Computed values

| formula | space group | functional | remark | result | observed |
|---|---|---|---|---|---|
| Rb3 Sc2 Se6 Y1 | C2/m | HSE06 | - | calculated direct band gap 3.07 eV; calculated band gap with SOC 2.29 eV; calculated smallest same-k valence-to-conduction gap with SOC 3.04 eV | - |
| C4H16B2N2 | P-1 | HSE06 | - | calculated direct band gap 7.26 eV; calculated band gap with SOC 6.87 eV | - |
| Li3 O4 Pa1 | I4/mmm | HSE06 | - | calculated direct band gap 5.17 eV; calculated band gap with SOC 4.65 eV; calculated smallest same-k valence-to-conduction gap with SOC 4.98 eV | - |
| Cs1 La1 Se4 | P4/nbm | HSE06 | - | calculated direct band gap 2.27 eV; calculated band gap with SOC 1.59 eV | - |
| As1 In1 O3 | R3m | HSE06 | - | calculated direct band gap 4.98 eV; calculated band gap with SOC 4.29 eV | - |
| In2 S3 | Cmc21 | HSE06 | - | calculated direct band gap 2.32 eV; calculated band gap with SOC 2.22 eV | In2 S3 (I41/amd): band gap = 2.12 eV (powder, optical characterisation); In2 S3 (β, I41/amd): smallest direct gap = 2.03 eV (300 K, optical) |
| HoErO2(CN2) | P3m1 | HSE06 | 4f levels left out | calculated direct band gap 5.22 eV | - |
| YbSiN2 | P21/c | r²SCAN | - | calculated direct band gap 0.91 eV; calculated band gap with SOC 0.52 eV | - |
| Br2 Cl2 Np1 | Cmmm | HSE06 | - | calculated direct band gap 2.74 eV | - |
| La2 O6 Ti1 Zn1 | R-3 | HSE06 | - | calculated direct band gap 4.85 eV; calculated band gap with SOC 4.85 eV | La2 O6 Ti1 Zn1 (P21/c): band gap = 3.9 eV (powder, diffuse reflectance) |
| Bi1 Mn1 O6 Pt1 | P42nm | HSE06 | - | calculated direct band gap 1.03 eV | - |
| Mn1 O6 Pr2 Zn1 | C2/m | HSE06 | 4f levels left out | calculated direct band gap 3.63 eV | - |